AlB2P2As (I-4m2), under biaxial strain of +1.5% in the (100) plane; revM11; computed smallest direct gap: 6.192 eV
LaZr2Ir2 (I4/mmm), under 3 GPa; MS2; density of states within about 0.2 eV of the Fermi level: 0.722 states/eV per atom
MgO (P42/mnm); r2SCAN+rVV10; computed band gap: 4.10 eV; vs measured: MgO (rocksalt, Fm-3m): band gap 7.77 eV (300 K)
Ir2CuAl4 (R-3m), shear strain of +1.5% between the [1-100] and [11-20] directions; PET-OMAD-S (machine-learned potential) (remark: without LO-TO splitting); top optical phonon: 363 cm-1
Cd2Ag3 (Immm), -1.5% uniaxial deformation along [001]; PET-OMat-S (machine-learned potential); lowest optical phonon at the zone centre (negative if imaginary): 44.73 cm⁻¹
Ti2Ru3Sn (P-3m1); DFT-PBEsol; shear modulus (Hill average): 120.0 GPa; Young's modulus (Hill average): 306.6 GPa; elastic constant C11: 385.9 GPa; elastic constant C12: 156.7 GPa; elastic constant C13: 151.3 GPa
V2S3Te (P3m1), on the lattice of Ge2S3Te; DFT-HSE06; computed band gap: 0.00 eV
Zr3Ti6CN2 (C2/m); DFT-PBEsol (remark: without LO-TO splitting); top optical phonon: 676 cm-1
Nb3In (Cmcm); DFT-HSE06; computed band gap: 0.00 eV; vs measured: Nb3In (Pm-3n): band gap 0 eV (a metal, no gap)
NbZrCN (R3m); MS1; density of states within about 0.2 eV of the Fermi level: 0.326 states/eV per atom; mean Fermi velocity: 6.792 10⁵ m/s
TiNi6Si4 (P-6m2); vdW-DF3-opt2; volume: 11.9 Å³/atom
ZrFeRhGa (F-43m), under 6 GPa; PET-OMAD-S (machine-learned potential); volume: 13.8 Å³/atom
GaBr2Cl (P1); r2SCAN+D3(BJ); density: 4.186 g/cm³; mean distance to the nearest neighbour: 2.453 Å; lattice constant a: 6.230 Å; lattice constant b: 6.296 Å; lattice constant c: 7.149 Å; mean distance from the Ga site to its 6 nearest neighbours: 2.482 Å
Sc5SbP4 (Immm); DFT-PBEsol; volume: 19.3 Å³/atom
Ti2Ge (P-62m); DFT-r2SCAN; resistivity from phonons at 300 K (in the basal plane): 93.65 μΩ cm; resistivity from phonons at 300 K (along c): 16.39 μΩ cm; electron-phonon coupling constant λ: 0.230; electrons' mean free path at 300 K: 6.751 nm
In3Al3P2As4 (P3m1); DFT-PBEsol; lowest optical phonon at the zone centre (negative if imaginary): 31.40 cm⁻¹
infinite-layer LaNiO2, under biaxial strain of -0.8% in the (001) plane; DFT-HSE06 (remark: doubtful); lowest optical phonon at the zone centre (negative if imaginary): -143.2 cm⁻¹
BaCaH2O2At2 (Cm); DFT-r2SCAN; mean electron mass: 0.28 m_e
BaSr2Ga3 (P-1); DFT-r2SCAN; density: 4.023 g/cm³; mean distance to the nearest neighbour: 2.950 Å; lattice constant a: 7.571 Å; lattice constant b: 7.586 Å; lattice constant c: 8.981 Å; mean distance from Ba to its 6 nearest neighbours: 3.501 Å
CdMg2S2Se (Imm2); WC; computed band gap: 1.83 eV
BTaO4 (F-43m); DFT-PBEsol; bulk modulus: 138 GPa
AsTe2 (C2/m), shear strain of +3% between the [001] and [010] directions; PBEsol+D3(BJ); lowest optical phonon at the zone centre (negative if imaginary): 39.24 cm⁻¹
Ti3CN2 (I4/mmm); MS0; computed band gap: 0.00 eV
CuO (F-43m), +2.4% uniaxial strain along [110], other dimensions held; DFT (LDA) (remark: without LO-TO splitting); top optical phonon: 365 cm-1; vs measured: unstrained CuO (monoclinic (tenorite), C2/c): highest zone-centre phonon 625 cm⁻¹ (powder, 300 K, Raman spectroscopy)